## AgCdN (P-6m2)
PBEsol results
calculated band gap: 0.0 eV

## InNbS3, isolated sheet, +0.75% biaxial strain in its plane
PBEsol+SOC results
remark: doubtful
work function: 4.3 eV

## W2Mo2S5Se3, sheet
HSE06 results
calculated band gap: 2.1 eV

## rhombohedral BiSbTe3 (R3m, #160), +1.5% uniaxial strain along [1-100]
PBE+D3(BJ) results
remark: doubtful: the gap is so narrow that the bands may be crossed or inverted
calculated smallest direct gap: 0.034 eV

## sphalerite zinc selenide, -2% biaxial strain in the (001) plane
PET-OMat-S+D3(BJ) (machine-learned potential) results
volume: 22 Å³ per atom
experimental value: unstrained ZnSe (F-43m): volume = 22.76 Å³/atom (diffraction)

## Li2TaPO6 (P4/m)
PBE results
density: 5.503 g/cm³
mean distance to the nearest neighbour: 1.887 Å
lattice constant a: 5.023 Å
lattice constant c: 3.848 Å
mean distance from the P site to its 6 nearest neighbours: 1.758 Å

## orthorhombic ordered CsPbCl1.5I1.5 (Pmm2, #25), at 0.5 GPa
HSE06@PBE results
calculated smallest direct gap: 2.350 eV

## Sn5Se4Te (C2/m)
PBEsol results
mean distance from the Sn site to its 6 nearest neighbours: 3.006 Å

## monoclinic SiGeN2O (P2_1, #4), +2% biaxial strain in the (100) plane, other dimensions held
PBE results
hole mass (harmonic mean over directions): 3.890 m_e

## trigonal SrCd2CO (P3m1, #156)
SevenNet-l3i5 (machine-learned potential) results
remark: without LO-TO splitting
highest zone-center phonon frequency: 410 cm⁻¹

## rhombohedral Ba2LaSbO6 (R-3, #148), +2% biaxial strain in the (0001) plane
PBE0@PBE results
calculated smallest direct gap: 6.170 eV

## trigonal HfZrNbN3 (P3m1, #156), +1.6% biaxial strain in the (0001) plane
PET-OMat-S (machine-learned potential) results
energy relative to the unstrained cell: 6.559 meV/atom
mean in-plane stress, positive in tension: 5.737 GPa

## Ni2PClBr2, isolated sheet, +3% uniaxial strain in its plane, at right angles to a shortest lattice vector
RPBE results
density of states within about 0.2 eV of the Fermi level: 0.425 states/eV per atom
spin polarisation near the Fermi level: 9.08 %
largest spin moment on one atom: 0.876 μB
uniaxial stress, positive in tension: 1.183 N/m

## trigonal ordered NbS1.5Te0.5 (P3m1, #156)
rSCAN results
density of states within about 0.2 eV of the Fermi level: 0.912 states/eV per atom

## orthorhombic CoPd3Ni2 (Amm2, #38)
PBE results
volume: 13 Å³ per atom

## orthorhombic Co4Pt3Pd (Pmmm, #47), at 4 GPa
PBEsol results
lattice constant a: 2.635 Å
lattice constant b: 5.273 Å
lattice constant c: 7.281 Å
density: 15.22 g/cm³
mean distance to the nearest neighbour: 2.603 Å
shortest distance from Co to its first shell of neighbours: 2.601 Å

## tetragonal ordered Cs0.5Rb0.5Cl0.75Br0.25 (P4mm, #99)
PBE results
formation energy: -1.9 eV per atom

## orthorhombic Be3ZnO4 (Amm2, #38), +2.4% shear strain between [001] and [010]
HSE06 results
calculated band gap: 5.5 eV

## rhombohedral TaNb2V2N5 (R3m, #160), at 4 GPa
PBE results
density of states within about 0.2 eV of the Fermi level: 0.630 states/eV per atom

## Al2PAs (P-4m2)
PET-OMAD-S (machine-learned potential) results
volume: 22 Å³ per atom

## trigonal ordered Sn0.5Si0.5O2 (P-3m1, #164)
MACE-MPA-0 (machine-learned potential) results
remark: without LO-TO splitting
highest zone-center phonon frequency: 1087 cm⁻¹

## PbSi5C6 (P3m1), -1.2% biaxial strain in the (0001) plane
PBE results
energy relative to the unstrained cell: 5.065 meV/atom
mean in-plane stress, positive in tension: -5.963 GPa

## orthorhombic FeCoNi (Amm2, #38)
EAM (force field) results
remark: without LO-TO splitting
highest zone-center phonon frequency: 303 cm⁻¹

## Sr3Hf2TaO9 (P4/mmm)
r²SCAN results
density: 7.684 g/cm³
mean distance to the nearest neighbour: 2.202 Å
lattice constant a: 4.078 Å
lattice constant c: 12.28 Å
mean distance from the Ta site to its 6 nearest neighbours: 2.031 Å

## Cu2NF (P-4m2), +3.6% uniaxial strain along [110], other dimensions held
LDA results
density of states within about 0.2 eV of the Fermi level: 0.343 states/eV per atom
mean Fermi velocity: 3.418 10⁵ m/s

## trigonal Ga2YB3As6 (P3m1, #156)
rev-vdW-DF2 results
density of states within about 0.4 eV of the Fermi level: 0.509 states/eV per atom

## tetragonal ordered Sc0.6Ga0.4N (I4/mmm, #139)
PBE results
calculated smallest direct gap: 0.489 eV

## MoW3S8 (Imm2), +1.6% biaxial strain in the (001) plane
PBE+D3(BJ) results
remark: doubtful
mean electron effective mass: 0.61 electron masses

## trigonal CdZn5S5Se (P3m1, #156)
PET-OMat-S (machine-learned potential) results
volume: 22 Å³ per atom

## Li2NaBi (Fm-3m)
PBEsol results
calculated smallest direct gap: 0.770 eV

## tetragonal Cu2CdTiSe4 (I-42m, #121)
SevenNet-l3i5 (machine-learned potential) results
lowest optical phonon at the zone centre (negative if imaginary): 40.42 cm⁻¹

## tetragonal gadolinium ruthenate (Gd2Ru2O7) (I4_1/amd, #141)
PBE+U results
net magnetic moment: 0.0 μB per atom